First-principles data

1. orthorhombic SrTiO<sub>3</sub> (STO) (Amm2): GW (G₀W₀@PBE) theoretical smallest direct gap 3.852 eV; vs experiment: SrTiO3 (perovskite, Pm-3m): smallest direct gap = 3.75 eV (ellipsometry)